Experiment gives NiGe (Pnma) a volume of 13.40 Å³/atom (diffraction).
Task: estimate the DFT (LDA) result for NiGe (nickel germanide) (R3̄m).
Answer: mean atomic volume 12 Å³/atom

As measured, Ti2O3 (R-3c) has a volume of 10.44 Å³/atom (diffraction).
Task: estimate the SevenNet-l3i5 (machine-learned potential) result for Th2S3-type Ti₂O₃.
Answer: mean atomic volume 9 Å³/atom

Task: estimate the SevenNet-0 (machine-learned potential) result for In2PSb (R3m).
Answer: mean atomic volume 31 Å³/atom

Task: estimate the AM05 result for LaB2O4Br (P-1).
Answer: mean atomic volume 14 Å³/atom

Q: What does PBE+D3(BJ) give for 3R-MoSe₂?
A: The mean atomic volume is 20 Å³/atom.

Experiment gives Cu (Fm-3m) a volume of 11.50 Å³/atom (diffraction).
Q: What does DFT-PBEsol give for face-centered cubic Cu?
A: The mean atomic volume is 11 Å³/atom.

Q: What does SevenNet-l3i5 (machine-learned potential) give for NiPd₃Pt₂Si₃ (nickel palladium platinum silicide) (Amm2)?
A: The mean atomic volume is 14 Å³/atom.

When CuInW2O8 (C2/c) is measured, the volume is 11.68 Å³/atom (diffraction).
Q: What does DFT-r2SCAN give for CuInW₂O₈ (copper indium tungsten oxide) (C2/c)?
A: The mean atomic volume is 12 Å³/atom.

Q: What does DFT-PBE give for Sr₂NbPbO₆ (strontium niobium lead oxide) (P4/mmm)?
A: The mean atomic volume is 15 Å³/atom.

Q: What does DFT-PBEsol give for TaVNbTe₆ (tantalum vanadium niobium telluride) (Cm)?
A: The mean atomic volume is 25 Å³/atom.

Q: What does PET-OMAD-S (machine-learned potential) give for In₂AlAs₂Sb (P3m1)?
A: The mean atomic volume is 28 Å³/atom.

Q: What does SevenNet-l3i5 (machine-learned potential) give for TiTaRu2 (Fm-3m)?
A: The mean atomic volume is 15 Å³/atom.